Simulation summary

Task: estimate the HSEsol result for LaCuNCl in R3m, #160 (at 3 GPa).
Answer: computed Eg^dir 3.393 eV

Task: estimate the PBE result for CaF2-type nickel disilicide (-1% uniaxial strain along [110]).
Answer: DOS within ~0.2 eV of EF 0.294 states/eV per atom and Fermi-surface average of vF 6.528 10⁵ m/s

Q: What does PBE give for AlZnInO₄ in R3m, #160?
A: The electron effective mass is 0.24 m0.

In the lab, SiC (P63mc) shows a band gap of 3.0 eV (6H, 300 K).
Q: What does GW (G₀W₀@PBE) give for moissanite-6H (silicon carbide) (started as P63mc)?
A: The computed energy band gap is 2.86 eV.

In experiments on ZrN (Fm-3m), the volume is 11.99 Å³/atom (diffraction).
Q: What does PBE give for rock-salt zirconium nitride in Fm-3m, #225 (remark: doubtful)?
A: The atomic volume is 12.2 Å3/atom.

Task: estimate the PBE result for Hf₃GeO₈ in P-4m2, #115 (at 12 GPa).
Answer: atomic volume 10.4 Å3/atom

Q: What does PBEsol give for HfV₃O₈ in Pmmm, #47?
A: The formation energy per atom is -2.60 eV atom⁻¹.

Task: estimate the r2SCAN+D3(BJ) result for tin(IV) bromide in P2₁/c, #14.
Answer: distance from bromine to the closest atom in its first coordination shell 2.452 Å and longest Br bond length in the first coordination shell 2.457 Å

Task: estimate the PBE result for Ba₂HfZrO₆ in P4/mmm, #123 (+2.25% uniaxial strain along [001], other dimensions held).
Answer: strain-induced change in total energy 6.504 meV atom⁻¹ and uniaxial normal stress (compression negative) 5.905 GPa

Task: estimate the PET-OMat-S (machine-learned potential) result for HfVO₄ in Pmn2₁, #31 (remark: without LO-TO splitting).
Answer: highest phonon wavenumber at q = 0 (without LO–TO splitting) 686 cm-1

Q: What does PBE give for C15 CaPd₂ (at 12 GPa)?
A: The lowest optical phonon frequency at Γ (imaginary shown as negative) is 64.19 cm-1.

Task: estimate the SevenNet-l3i5 (machine-learned potential) result for CoAgBi₄ in P2₁/c, #14.
Answer: lowest optical phonon frequency at Γ (imaginary shown as negative) 20.66 cm-1

Task: estimate the rev-vdW-DF2 result for SrSnS₃ in R3m, #160 (at 6 GPa).
Answer: computed energy band gap 0.43 eV

Q: What does rev-vdW-DF2 give for ordered MoSe₀.₅S₁.₅ in P3m1, #156 (+1.6% biaxial strain in the (0001) plane)?
A: The relative change in the (0001) interplanar spacing is -0.673 %.

Q: What does r2SCAN0 give for ordered Zr₀.₇₅Ti₀.₂₅O₂ in Pmm2, #25?
A: The computed energy band gap is 5.30 eV.

Task: estimate the PBE0 result for LiSrHfBiO6 in F-43m.
Answer: computed Eg^dir 4.072 eV

Task: estimate the rev-vdW-DF2 result for MgGeO2 in P4mm.
Answer: electron effective mass 0.60 m0

Task: estimate the PBEsol result for titanium arsenide in P6₃/mmc, #194 (+4.5% shear strain between [1-100] and [11-20]).
Answer: DOS within ~0.2 eV of EF 0.422 states/eV per atom, strain-induced change in total energy 6.319 meV atom⁻¹ and τ_shear 2.665 GPa

Task: estimate the AM05 result for Al₃P₂As in Imm2, #44 (+1% uniaxial strain along [001]).
Answer: atomic volume 21.4 Å3/atom

Q: What does PBEsol give for PbZn4Se5 in R3m?
A: The hole effective mass (harmonic mean over directions) is 0.421 m0.

Task: estimate the rSCAN result for scandium aluminate in R3c, #161 (remark: doubtful: it includes the strain energy of another functional's geometry).
Answer: formation energy per atom -3.54 eV atom⁻¹

Task: estimate the PBEsol result for Cd₃BN₃ in P4/mmm, #123.
Answer: atomic volume 13.2 Å3/atom

Task: estimate the PBEsol result for Sc₂GaAl₂Sb₅ in Imm2, #44.
Answer: hole effective mass (harmonic mean over directions) 0.342 m0

In experiments on unstrained Ni2CuSn (D0_3, Fm-3m), a = 5.934 Å.
Task: estimate the PBE result for Ni2CuSn in Fm-3m (-2.4% uniaxial strain along [111]).
Answer: length of lattice vector a 5.970 Å, D_calc 9.360 g/cm³, average nearest-neighbor distance 2.525 Å, distance from copper to the closest atom in its first coordination shell 2.518 Å, longest Cu bond length in the first coordination shell 2.607 Å and average strain perpendicular to the loading direction 0.604 %

Q: What does SevenNet-l3i5 (machine-learned potential) give for La₂CF in R-3m, #166?
A: The lowest optical phonon frequency at Γ (imaginary shown as negative) is -39.01 cm-1.

Q: What does PET-OMat-S (machine-learned potential) give for TaZrCN in P3m1?
A: The c44 is 64.89 GPa.

Q: What does rVV10 give for SrSnO₂ in Cmc2₁, #36?
A: The formation energy per atom is -2.15 eV atom⁻¹.

Q: What does LDA give for a 2D sheet of Ti₂Sn₂S₇Se (+3.2% uniaxial strain along a shortest lattice vector, other dimensions held)?
A: The DOS within ~0.2 eV of EF is 0.155 states/eV per atom and the 2D uniaxial stress σ (positive in tension) is 2.052 N/m.

Task: estimate the PBEsol result for Mg2HgZnO4 in Imm2 (remark: doubtful: it includes the strain energy of another functional's geometry).
Answer: formation energy per atom -1.59 eV atom⁻¹

Task: estimate the MACE-MPA-0 (machine-learned potential) result for calcium metaplumbate in Pm-3m, #221.
Answer: atomic volume 15.2 Å3/atom

Q: What does AM05 give for RbZn₂BO₃Cl₂ in R32, #155 (remark: without LO-TO splitting)?
A: The highest phonon wavenumber at q = 0 (without LO–TO splitting) is 1271 cm-1.

Q: What does PBEsol give for Ge5C3 in Cm (+1.5% biaxial strain in the (001) plane)?
A: The length of lattice vector a is 11.08 Å, the b lattice parameter is 3.414 Å, the unit-cell edge length c is 6.253 Å, the D_calc is 5.655 g/cm³, the average nearest-neighbor distance is 1.914 Å and the distance from germanium to the closest atom in its first coordination shell is 1.983 Å.